DFT results

Calculations on A15 Cr3Ge with LDA yield a volume of 11 Å³/atom.
Calculations on Sn2PtS3Se3 (space group #156) (uniaxial ε_[1-100] = +1%, ε⊥ = 0) with r2SCAN+D3(BJ) yield a calculated smallest direct gap of 1.444 eV.
Calculations on cubic perovskite BZO (P4/mbm symmetry prior to optimization) with PBEsol yield a volume of 15 Å³/atom. As measured, it has a volume of 14.73 Å³/atom (diffraction).
Calculations on CdHg3Zn4Se8 (space group #156) with LDA (remark: doubtful: it includes the strain energy of another functional's geometry) yield a formation energy of -0.4 eV/atom.
With HSE06, we obtain for Cs2FeBrF6 (space group #139) (uniaxial strain ∥ [110]: +2.4%) a largest spin moment on one atom of 4.323 μB, an energy relative to the unstrained cell of 0.972 meV/atom and a uniaxial stress, positive in tension of 0.771 GPa.
Calculations on Hf2ZrSiO8 (space group P-42m) with r2SCAN yield a density of 8.043 g/cm³, a mean distance to the nearest neighbour of 1.893 Å, a lattice constant a of 4.990 Å, a lattice constant c of 5.010 Å and a mean distance from the Si site to its 4 nearest neighbours of 1.673 Å.
With PBEsol, we obtain for TiCo6Ge5 (space group Cmmm) a volume of 12 Å³/atom.
With r2SCAN, we obtain for AuGe4 (space group #68) (ε_biax = -1.2% in the (010) plane) a density of states within about 0.2 eV of the Fermi level of 0.387 states/eV per atom.